Simulation summary

SrSi in R-3m by MACE-MPA-0 (machine-learned potential) -> volume per atom 30.8 A^3/atom [measured: SrSi (Cmcm): volume = 27.64 Å³/atom (diffraction)]
Zn2Ge2P2SbAs in P1, triclinic, +0.8% biaxial strain in the (001) plane by LDA -> volume per atom 22.1 A^3/atom
Sc2TiS4 in Cmmm by HSE12s -> volume per atom 19.0 A^3/atom
Pb2MgSSe2 in Cmc2_1, orthorhombic by rSCAN -> volume per atom 27.3 A^3/atom
rock-salt gallium mononitride, +3% biaxial strain in the (110) plane by GFN1-xTB (tight binding) -> volume per atom 11.4 A^3/atom [measured: unstrained GaN (P63mc): volume = 11.52 Å³/atom (diffraction)]
RuWN in Imma by LDA -> volume per atom 11.4 A^3/atom
Cu4AuZr in F-43m, cubic by EAM (force field) -> volume per atom 13.8 A^3/atom
PbCa2Te3 in P-3m1, trigonal by PBEsol -> volume per atom 32.1 A^3/atom
Ru3ZrSi2 in P6/mmm, hexagonal by AM05 -> volume per atom 15.0 A^3/atom
SiN3Cl in P2_1/m, monoclinic by r2SCAN -> volume per atom 19.4 A^3/atom
cadmium silicon diphosphide (CdSiP2) in I-42d, tetragonal by r2SCAN+D3(BJ) -> volume per atom 20.9 A^3/atom
zirconium monogermanide (ZrGe) in Fm-3m, cubic by r2SCAN-L -> volume per atom 20.5 A^3/atom
Pb5S2Se2Te in R3m, rhombohedral, +1% uniaxial strain along [0001] by HSE06 -> volume per atom 29.3 A^3/atom
B2 VRu in Pm-3m, -1.5% biaxial strain in the (110) plane by r2SCAN+rVV10 -> volume per atom 13.1 A^3/atom [measured: unstrained VRu (Pm-3m): volume = 13.37 Å³/atom (diffraction)]
Sr4TeSI2 in P2/m, monoclinic by PBEsol -> volume per atom 33.1 A^3/atom
Nb3Ti4 in R-3m, rhombohedral by HSE06 -> volume per atom 17.4 A^3/atom
Al2Hf3B4 in R32, rhombohedral by r2SCAN -> volume per atom 12.4 A^3/atom
AuLa2LiO2Te2 in P-4m2, tetragonal, +0.75% biaxial strain in the (001) plane by MS-B86bl -> volume per atom 21.9 A^3/atom
MgZnO2 in R3m by LAK -> volume per atom 12.1 A^3/atom
ZnBa2SeO6 in Fm-3m, cubic by MN15 -> volume per atom 12.4 A^3/atom
In2RhIr in Pmmm, orthorhombic by r2SCAN+SOC -> volume per atom 16.6 A^3/atom
Rh2CdHg3 in Cmmm by r2SCAN+D3(BJ) -> volume per atom 17.6 A^3/atom
BeMg2BN3 in P6_3/mmc, hexagonal by PBEsol -> volume per atom 10.8 A^3/atom
GaPt2CdBa in I-4m2, tetragonal by OFR2 -> volume per atom 22.1 A^3/atom